When Rh3Ni3Cu2Al8 (space group P4/mmm) is calculated with SCAN, the mean density of states in a window of roughly ±0.4 eV centred on E<sub>F</sub> is 0.360 states/eV per atom. We ran HISS on Sc4STe5 (space group C2/m) and found that its mean density of states in a window of roughly ±0.2 eV centred on E<sub>F</sub> is 0.098 states/eV per atom. When MgCdY6In4 (space group P4/mmm) is calculated with MACE-MPA-0 (machine-learned potential), the cell volume per atom is 26.9 Å^3/atom. When copper bismuth oxide (CuBiO<sub>2</sub>) (space group P2<sub>1</sub>/m, No. 11) is calculated with SevenNet-0 (machine-learned potential), the cell volume per atom is 16.9 Å^3/atom. When strontium nitride (Sr<sub>2</sub>N) (space group R-3m, No. 166) is calculated with r2SCAN+rVV10, the mean density of states in a window of roughly ±0.2 eV centred on E<sub>F</sub> is 0.300 states/eV per atom and the Fermi velocity averaged over the Fermi surface is 4.974 10⁵ m/s. When cubic AlK<sub>3</sub>F<sub>6</sub> (starting from the Immm structure) is calculated with evGW0@r2SCAN (remark: doubtful: differences from other cells or methods may come from unequal k-meshes, smearings or other settings), the calculated minimum direct band gap is 11.10 eV. We ran OFR2 on infinite-layer NiLaO<sub>2</sub> (under 15 GPa pressure) and found that its calculated E<sub>gap</sub> is 0.00 eV. We ran PET-OMat-S+D3(BJ) (machine-learned potential) on AlBN<sub>2</sub> (space group P3m1, No. 156) and found that its cell volume per atom is 8.2 Å^3/atom. We ran PET-OMat-S (machine-learned potential) on Sc3GeN (space group Pm-3m) and found that its ΔH<sub>f</sub> is -1.18 eV per atom. When zinc aluminum tin nitride (ZnAl<sub>2</sub>SnN<sub>4</sub>) (space group Cm, No. 8) is calculated with PET-OMat-S (machine-learned potential), the bulk elastic modulus is 159 GPa. When zinc cobalt selenide (ZnCoSe<sub>2</sub>) (space group P-4m2, No. 115) is calculated with rVV10, the magnetic moment is 0.00 μB/atom. When In<sub>7</sub>As<sub>4</sub>Sb<sub>3</sub> (space group R3, No. 146) is calculated with DFT (r2SCAN), the bulk elastic modulus is 50 GPa. When TaVCo<sub>3</sub>Cu intermetallic (space group R3m, No. 160) is calculated with DFT (PBEsol), the minimum optical phonon frequency ω<sub>min</sub> at the Γ point (imaginary modes negative) is -85.42 1/cm. When VPdAu intermetallic (space group Pmmm, No. 47) (-1% [001] uniaxial strain) is calculated with DFT (r2SCAN), the distance from palladium to the furthest atom in its first coordination sphere is 2.810 Å and the mean transverse normal strain is 0.328 %. We ran DFT (LDA) on C<sub>17</sub>H<sub>22</sub>B<sub>10</sub> (space group P-1, No. 2) (under 2 GPa pressure) and found that its calculated minimum direct band gap is 1.978 eV. Experiment gives Pt2Si (I4/mmm) a volume of 15.49 Å³/atom (diffraction). We ran PET-OMat-S (machine-learned potential) on Pt2Si (space group P63/mmc) and found that its cell volume per atom is 15.2 Å^3/atom. When GaB<sub>2</sub>NP<sub>2</sub> (space group P3m1, No. 156) (using the GaB<sub>2</sub>NAs<sub>2</sub> cell parameters) is calculated with DFT (r2SCAN), the single-crystal elastic constant C33 is 295.2 GPa, the single-crystal elastic constant C44 is 103.1 GPa, the Poisson's ratio ν<sub>H</sub> in the Hill approximation is 0.090, the longitudinal sound velocity v<sub>l</sub> (polycrystalline) is 8.627 km/s, the transverse elastic wave velocity in the polycrystal is 5.791 km/s and the Debye temperature (elastic) is 799.0 K. We ran TASK on C<sub>12</sub>H<sub>12</sub>N<sub>2</sub>Te<sub>2</sub> (space group P-1, No. 2) (under 4 GPa pressure) and found that its hole effective mass (harmonic mean over directions) is 0.841 m₀. When Ca8Te3SeH8 (space group C2/m) is calculated with DFT (PBEsol), the mean distance between the calcium site and the 4 closest atoms is 2.283 Å. When C<sub>10</sub>H<sub>16</sub>N<sub>2</sub>O<sub>2</sub> (space group P-1, No. 2) (under 0.5 GPa pressure) is calculated with r2SCAN+D3(BJ) (remark: doubtful: the cell may not be fully relaxed; without LO-TO splitting), the highest-frequency Γ mode without LO–TO splitting is 3453 1/cm. When Co<sub>4</sub>Rh<sub>5</sub>Zn intermetallic (space group P4/mmm, No. 123) is calculated with MACE-MPA-0 (machine-learned potential), the minimum optical phonon frequency ω<sub>min</sub> at the Γ point (imaginary modes negative) is 57.92 1/cm. We ran DFT (r2SCAN) on Pt<sub>4</sub>CuZn<sub>3</sub> intermetallic (space group I4/mmm, No. 139) (+3% isotropic strain within the (110) plane) and found that its unit-cell edge length a is 4.032 Å, its cell length c is 14.32 Å, its crystallographic density D<sub>x</sub> is 14.86 g/cm³, its mean nearest-neighbour distance is 2.692 Å, its d<sub>min</sub>(Pt–first shell) is 2.691 Å and its distance from platinum to the furthest atom in its first coordination sphere is 2.925 Å. We ran PET-MAD-S 1.6 (machine-learned potential) on InGaBi<sub>2</sub> intermetallic (space group C2/m, No. 12) (+2.4% isotropic strain within the (001) plane) and found that its cell volume per atom is 28.9 Å^3/atom. We ran DFT (r2SCAN) on yttrium ruthenium silicide (YRu<sub>4</sub>Si<sub>6</sub>) (space group I-42m, No. 121) and found that its cell volume per atom is 16.1 Å^3/atom.